First-principles data

| Crystal | Space group | System | Functional | Remark | Result | measured |
|---|---|---|---|---|---|---|
| hexagonal C1 P1 Zr2 | P6₃/mmc, hexagonal | - | DFT (r2SCAN) | - | mass density 5.91 g/cm^3; signed distance to the hull of all other phases (positive above) 38 meV atom⁻¹; cohesive energy per atom 6.84 eV/atom; electronic DOS g(E_F) 0.42 per eV per atom | - |
| cubic Co1 Os1 U2 | P2₁3, cubic | - | DFT (r2SCAN) | - | mass density 18.10 g/cm^3; cohesive energy per atom 6.06 eV/atom; electronic DOS g(E_F) 0.92 per eV per atom | - |
| KNaS2 | P63/mmc | - | r2SCAN+rVV10 | - | mass density 2.01 g/cm^3; signed distance to the hull of all other phases (positive above) 26 meV atom⁻¹; cohesive energy per atom 3.11 eV/atom | - |
| monoclinic Se4 V1 Zr1 | P2/m, monoclinic | double counting: fixed, kelvin: 600 | PBEsol+DMFT at 600 K with a fixed double counting, paramagnetic | - | E_g (DMFT, paramagnetic) 0.0 eV; m*/m_band (DMFT) 2.0; coefficient of the T-linear electronic heat capacity per formula unit in DMFT 27.8 mJ/(mol K²); largest PM-state long-lived site magnetic moment along one axis calculated with DMFT 1.1 Bohr magnetons; largest unscreened (instantaneous) local moment along one axis within DMFT 2.04 Bohr magnetons | - |
| triclinic I5 Ir2 Po1 | P1, triclinic | NSP calculation | r2SCAN+rVV10 | - | mean atomic volume 33.0 Å^3/atom | - |
| hexagonal Ba1 Na1 P1 | P6̄2m, hexagonal | - | G0W0 with the Wannier-Mott model (from r2SCAN) | with the binding by the Wannier-Mott model | theoretical optical bandgap at the G0W0/BSE level 1.78 eV | - |
| In2SbPo2 | P-3m1 | - | r2SCAN+rVV10 | - | net magnetic moment μ 0.00 μ_B/atom | - |
| hexagonal NiSe | P6₃/mmc, hexagonal | - | r2SCAN linear response | - | magnon bandwidth from linear-response theory 330 meV; Weiss constant θ from linear-response J_ij -566 K; spin-wave speed c from linear-response exchange parameters 110.7 km/s | - |
| CeCrTaO6 | Cm | - | DFT (PBE) | - | mass density 6.53 g/cm^3; signed distance to the hull of all other phases (positive above) 21 meV atom⁻¹; cohesive energy per atom 6.71 eV/atom | - |
| rhombohedral Cd1 Pb1 Se2 | R3̄m, rhombohedral | - | r2SCAN+rVV10 | - | net magnetic moment μ 0.00 μ_B/atom | - |
| monoclinic Cu3 O7 Y3 | Cm, monoclinic | - | DFT (r2SCAN) | the magnetic order is undecided | net magnetic moment μ 0.00 μ_B/atom | - |
| cubic Cu1 Mn3 Ti4 | Im3̄m, cubic | NSP calculation | DFT (r2SCAN) | - | formation energy from the elements -0.05 eV/atom | - |
| monoclinic Na1 Nb1 O8 V2 | C2/m, monoclinic | - | r2SCAN+rVV10 | - | formation energy from the elements -2.63 eV/atom | - |
| tetragonal La1 Pb2 | I4₁/amd, tetragonal | - | DFT (r2SCAN) | - | net magnetic moment μ 0.00 μ_B/atom | - |
| hexagonal B4 Ir9 Sn5 | P6̄2m, hexagonal | - | DFT (PBE) | - | mean atomic volume 15.8 Å^3/atom | - |
| tetragonal ordered BaHf₀.₅Ti₀.₅O₃ | P4mm, tetragonal | - | DFT (r2SCAN) | - | net magnetic moment μ 0.00 μ_B/atom | - |
| orthorhombic Br5 Na4 Tl1 | Immm, orthorhombic | - | r2SCAN+rVV10 | - | mean atomic volume 28.1 Å^3/atom | - |
| monoclinic Br2 N2 O1 | P2₁, monoclinic | - | r2SCAN+rVV10 | - | mass density 2.99 g/cm^3; signed distance to the hull of all other phases (positive above) 155 meV atom⁻¹; cohesive energy per atom 3.01 eV/atom | - |
| triclinic Mn1 Na2 S4 Tl3 | P1, triclinic | - | DFT (r2SCAN) | - | mass density 5.38 g/cm^3; signed distance to the hull of all other phases (positive above) 97 meV atom⁻¹; cohesive energy per atom 3.10 eV/atom | - |
| N2S6O3 | P1 | - | PBE+D3 | - | mass density 2.04 g/cm^3 | - |
| tetragonal F6 Li1 V2 | P4₂/mnm, tetragonal | - | DFT (PBE) | - | G 37 GPa; Young's modulus 95 GPa | - |
| hexagonal Co1 Ge1 H2 Sc1 | P6̄m2, hexagonal | - | r2SCAN+rVV10 | - | mass density 5.70 g/cm^3; signed distance to the hull of all other phases (positive above) 89 meV atom⁻¹; cohesive energy per atom 4.02 eV/atom; electronic DOS g(E_F) 0.37 per eV per atom | - |
| CoCl2·2H2O | C2/m | - | r2SCAN+U+rVV10 | - | net magnetic moment μ 0.00 μ_B/atom | saturation moment per atom 0.3333 μB (in a saturating field, 4 K, magnetization) |
| SrZnSbH | P3m1 | - | hybrid DFT (HSE06) | - | theoretical band gap 1.77 eV | - |
| rhombohedral Hg1 Nb1 O3 | R3̄, rhombohedral | - | r2SCAN+U | - | mass density 5.32 g/cm^3; signed distance to the hull of all other phases (positive above) 62 meV atom⁻¹ | - |
| UTa3WC5 | R3m | - | DFT (r2SCAN) | - | mean atomic volume 11.6 Å^3/atom | - |
| orthorhombic Os1 Sc1 Zn1 | Cmcm, orthorhombic | - | DFT (r2SCAN) | - | G 60 GPa; Young's modulus 161 GPa | - |
| triclinic Fe1 Mn2 Ni1 O6 | P1, triclinic | - | hybrid DFT (HSE06) | - | HSE06 band gap 1.60 eV | - |
| Ni3Cr2S6 | P-31m | - | hybrid DFT (HSE06) | - | theoretical E_g^dir 1.60 eV | - |
| hexagonal Ca1 Eu1 P2 | P6̄2m, hexagonal | - | r2SCAN+rVV10 | the magnetic order is undecided | net magnetic moment μ 1.74 μ_B/atom | - |
| Ti6InPb | P4/mmm | - | DFT (r2SCAN) | - | B_0 105 GPa | - |
| cubic In1 Mn6 N2 Pt1 | Fm3̄m, cubic | - | DFT (r2SCAN) | - | mean atomic volume 13.0 Å^3/atom | - |